Mg2Ta2O7 (C2/m) by WC (remark: doubtful: it includes the strain energy of another functional's geometry) => ΔH_f -2.88 eV per atom
MoFeCo4Al2 (R-3m, no. 166) by MACE-MPA-0 (machine-learned potential) => arithmetic mean of the Voigt and Reuss shear moduli 61.47 GPa, Young's modulus E in the Hill approximation 169.3 GPa, C11 355.8 GPa, C12 180.3 GPa, C13 150.2 GPa, C33 390.9 GPa
SrAlGeH (P3m1, no. 156), +2% biaxial strain in the (10-10) plane by PBEsol => average volume per atom 19.3 Å³/atom
FeCo7 (Cmmm, no. 65) by rMS-RPBEl => net magnetic moment μ 1.88 Bohr magnetons per atom
Ru2PtAl3 (P4/mmm, no. 123), at 20 GPa by rMGGAC => density of states N(E) averaged over approximately E_F ± 0.2 eV 0.352 states/eV per atom
LaP (Pm-3m) by SCAN => average volume per atom 24.2 Å³/atom; vs measured: LaP (Fm-3m): volume = 27.34 Å³/atom (diffraction)
Nb6InGa (Pm-3), +2.4% uniaxial strain along [111] by PBEsol (remark: doubtful: the cells may differ in a second way, such as a distortion that only some of them made, so their differences needn't come from the stated change) => density of states N(E) averaged over approximately E_F ± 0.2 eV 1.336 states/eV per atom, strain energy E_s 1.296 meV per atom
PtTi (C2/m, no. 12) by EAM (force field) => E − E(P213) -101.9 meV per atom
Co2Al5 (P63/mmc, no. 194) by r²SCAN => length of lattice vector a 7.606 Å, unit-cell edge length c 7.511 Å, ρ 4.462 g/cm³, average nearest-neighbor distance 2.366 Å, shortest Al nearest-neighbour distance 2.322 Å, longest Al–neighbour distance in the first coordination sphere 3.076 Å; vs measured: a = 7.656, c = 7.593 Å, density = 4.329 g/cm³ (X-ray)
SnMoS4 (Pmma, no. 51) by WC => calculated energy gap 0.00 eV
Ti4TaAl5 (P4/mmm, no. 123), +1.6% biaxial strain in the (001) plane by MACE-MPA-0 (machine-learned potential) => average volume per atom 16.5 Å³/atom
MgCd3SeTe3 (R3m, no. 160) by r²SCAN => Debye temperature from elastic constants 175.1 K